Calculated properties

Within PET-MAD-S 1.6 (machine-learned potential), Al₄PAs₂Sb (P3m1) is found to have a bulk elastic modulus of 66 GPa.
The (001) surface plane of RuPt₄ (Immm) (film thickness 20.7 Å) was studied in DFT (PBE), where its calculated E_gap equals 0.00 eV.
Within DFT (PBE), the (112̄0) surface plane of InAl₂Sb₃ (P3m1) (film thickness 4.5 Å) is found to have a calculated E_gap of 1.35 eV.
Within SevenNet-l3i5+D3(BJ) (machine-learned potential), the (0001) surface plane of alpha-quartz SiO₂ (film thickness 10.9 Å) is found to have a surface energy per unit area of 2.41 J/m2. Experimentally, SiO2 (quartz, P3121) has a mean surface energy of 0.78 J/m² (powder).
The (112̄0) surface plane of RbSrCO₃F (P6̄m2) (film thickness 10.5 Å) was studied in r2SCAN+D3(BJ), where its calculated lowest direct bandgap equals 4.322 eV.
Li₃CrO₄ (Pmn2₁) was studied in DFT (PBEsol), where its cell length a equals 6.262 Å, its b lattice parameter equals 5.401 Å and its c equals 4.921 Å.
Within GFN1-xTB (tight binding), InGa₃Al₂P₆ (P3m1) is found to have a bulk elastic modulus of 71 GPa.
Neutral Liᵢ in W₃MoS₈ (Pmm2) (pure-element reservoirs, 24-atom supercell) was studied in rev-vdW-DF2 (remark: doubtful: it includes the strain energy of another functional's geometry), where its E_form equals -0.14 eV.
Y₂Sc₄AlInN₈ (P1̄) was studied in MACE-MPA-0 (machine-learned potential), where its V/N equals 12.2 Å³/atom.
Within rVV10, a neutral Mo vacancy (site 1 of 2) in WMo3Te8 (Imm2) (24-atom cell) is found to have an average outward displacement of the defect's nearest neighbors of -0.053 Å and a maximum host-atom displacement Δr_max of 0.076 Å.
Within DFT (PBEsol), NbW₂Mo₂ (Fmm2) is found to have a cell length a of 3.159 Å, a b lattice parameter of 4.472 Å, a c of 22.39 Å, a crystallographic density Dx of 13.70 g/cm³, a ⟨dNN⟩ of 2.713 Å and a smallest interatomic separation of 2.704 Å.
Neutral Te_{Mo} (next to 6 Se) in MoSeTe (P6̄m2) (cell size N_atoms = 24) was studied in PBE0@PBE (remark: doubtful: the step to a band edge, which was taken from another method's bands, may not hold here), where its calculated largest energy gap near the Fermi level equals 0.763 eV and its calculated E_LUMO − E_HOMO equals 0.763 eV.
Neutral Vac_{C} (site 2 of 2) in graphite (C) (P6₃/mmc) (pure-element reservoirs, 36-atom supercell) was studied in LCBOP (force field) (remark: doubtful: it includes the strain energy of another functional's geometry), where its E_form equals 7.93 eV.
Within DFT (r2SCAN), P_{C} (site 2 of 2) in Zr₄C₃N (R3̄m) (site fraction 1/12) (remark: doubtful: it includes the strain energy of another functional's geometry) is found to have an energy of substitution of 0.62 eV.
A two-dimensional (2D) nanosheet of Sn₃S₂Se₄ (Cm) (2-layer-thick film) was studied in PBEsol+D3 (remark: doubtful), where its ionisation energy equals 5.89 eV.
Within DFT (PBE), the (010) surface of PtNiSi2 (Pmc21) (17.6 Å film) is found to have a surface energy per unit area of 1.97 J/m2.
A neutral O vacancy in ZnO (F-43m) (32-atom cell) was studied in DFT (PBEsol), where its average outward displacement of the defect's nearest neighbors equals -0.217 Å and its maximum host-atom displacement Δr_max equals 0.217 Å.
δ-WN (P6̄m2) was studied in DFT (PBEsol), where its V/N equals 10.1 Å³/atom. In experiments on WN (P-6m2), the volume is 10.23 Å³/atom (diffraction).
Si_{C} in LaB₅C (P4mm) (site fraction 1/4) was studied in DFT (LDA), where its DOS within ~0.4 eV of EF equals 0.225 states/eV per atom.
Within DFT (PBE), the (100) surface of LaPd2Al2 (P4/nmm) (4.4 Å film) (remark: doubtful: it includes the strain energy of another functional's geometry) is found to have a surface energy per unit area of 1.18 J/m2.
The (100) surface plane of KLaTi₂O₆ (I4̄2m) (film thickness 10.9 Å) was studied in vdW-DF-cx, where its electron affinity (EA) equals 3.84 eV.
The (001) surface plane of baddeleyite-type HfO₂ (film thickness 13.2 Å) was studied in DFT (LDA), where its electron affinity (EA) equals 3.79 eV. In experiments on HfO2 (phase not stated), the electron affinity is 2.5 eV.
Within DFT (r2SCAN), the (112̄0) surface plane of GaAlNP (P3m1) (film thickness 3.5 Å) is found to have an electron affinity (EA) of 2.98 eV.
spinel FeCo₂O₄ was studied in DFT (PBEsol), where its crystallographic density Dx equals 6.034 g/cm³, its ⟨dNN⟩ equals 1.919 Å, its cell length a equals 8.059 Å and its Co–neighbour distance averaged over the 6 closest atoms equals 1.918 Å. In experiments on it, a = 8.254 Å (spinel).